First-principles data

Calculations on Sc3Zr3C2S4 [R3m] with r²SCAN yield a bulk modulus of 140 GPa.

With r²SCAN, we obtain for Co3C [Pnma] a largest atomic moment of 1.38 μB, a magnetisation of 1.27 T, a size of the spin polarisation at Fermi level of 60 % and a lead of parallel spins over the best other order of 43 meV per magnetic atom.

With r²SCAN, we obtain for L10 IrV a largest atomic moment of 0.67 μB, a magnetisation of 0.00 T, a size of the spin polarisation at Fermi level of 0.0 % and a lead of parallel spins over the best other order of -14.6 meV per magnetic atom.

With HSE, we obtain for tetragonal strontium magnesium molybdate a theoretical band gap of 3.65 eV. Measurements on Sr2MgMoO6 (I4/m) find a band gap of 2.7 eV (powder, diffuse reflectance).

With r²SCAN, we obtain for PbZnRh [Pnma, orthorhombic] a theoretical band gap of 0.00 eV.

Calculations on vanadium monoxide [R3m, rhombohedral] with r2SCAN+U yield a magnetisation of 0.00 T and a lead of parallel spins over the best other order of -389 meV per magnetic atom.

With r²SCAN, we obtain for Al2Te3 [Cc] a formation energy of -0.55 eV per atom. Measurements on Al2Te3 (phase not stated) find a formation enthalpy of -78 kcal/mol, or -0.676 eV/atom (298 K, combustion microbomb calorimetry).

Calculations on FeW<sub>3</sub>Hf<sub>2</sub> [P6<sub>3</sub>/mmc, hexagonal] with r²SCAN yield a largest atomic moment of 2.41 μB, a magnetisation of 0.00 T, a size of the spin polarisation at Fermi level of 0.0 % and a lead of parallel spins over the best other order of -29.8 meV per magnetic atom.

With r²SCAN, we obtain for phosphorus oxynitride [I2<sub>1</sub>2<sub>1</sub>2<sub>1</sub>, orthorhombic] (NM calculation) a shear modulus of 60 GPa and a Young's modulus of 133 GPa.

Calculations on CrCuSr<sub>2</sub>O<sub>3</sub>S [P4/nmm, tetragonal] with r²SCAN yield a formation energy of -2.29 eV per atom.

With r2SCAN+rVV10, we obtain for K2NaCuCl6 [Fm-3m] a volume of 24.5 Å³ per atom.

With r2SCAN+rVV10, we obtain for InRbSb<sub>2</sub> [P4<sub>2</sub>/ncm, tetragonal] a density of 4.69 g/cm³ and a cohesive energy of 2.66 eV/atom.

With r2SCAN+rVV10, we obtain for Rb5LiO2S [P4/mmm] a formation energy of -1.27 eV per atom.

With r²SCAN, we obtain for LaCo4Ni5Zn4 [I4/mcm] a density of 8.36 g/cm³, a cohesive energy of 3.86 eV/atom and a states at Fermi level of 0.652 per eV per atom.

With r²SCAN, we obtain for TiCs<sub>3</sub>F<sub>7</sub> [P4/mbm, tetragonal] a volume of 20.3 Å³ per atom. In the lab, it shows a volume of 20.60 Å³/atom (diffraction).

Calculations on Ni<sub>3</sub>LuGe<sub>2</sub> [P6/mmm, hexagonal] with GGA-PBE yield a density of 9.29 g/cm³, a cohesive energy of 4.82 eV/atom and a states at Fermi level of 0.68 per eV per atom.

Calculations on Cs2PdICl5 [I4mm] with r²SCAN yield a density of 3.85 g/cm³, an energy above competing phases of 22 meV/atom and a cohesive energy of 2.83 eV/atom.

With r2SCAN+U+rVV10, we obtain for CaFeO2 [P-421m] a spin polarisation of a current along its best direction of 0.0 %, a largest altermagnetic splitting of 0.00 eV, a mean altermagnetic splitting of 0.000 eV and a lead of the best altermagnetic order over the best other of -15.1 meV per magnetic atom.

Calculations on Mn2CrCl6 [Pnnm] with r2SCAN+U yield a theoretical band gap of 1.44 eV.

Calculations on Zr<sub>2</sub>InNaO<sub>6</sub> [R-3, rhombohedral] with r2SCAN+rVV10 yield a theoretical band gap of 4.52 eV.

Calculations on Mg<sub>4</sub>K<sub>3</sub>H<sub>12</sub> [Im-3m, cubic] with r²SCAN yield a density of H s states at the Fermi level of 0.256 per eV per atom of any kind.

Calculations on NiSr [P6<sub>3</sub>/mmc, hexagonal] with r²SCAN yield a formation energy of -0.03 eV per atom.

With r2SCAN+U, we obtain for CrMnLiF<sub>6</sub> [P321, trigonal] a density of 3.69 g/cm³ and an energy above competing phases of -20 meV/atom. Experiment gives CrMnLiF6 (P321) a density of 3.698 g/cm³ (trigonal, X-ray density).

With r²SCAN, we obtain for SnYLi [P-62m, hexagonal] a bulk modulus of 54 GPa.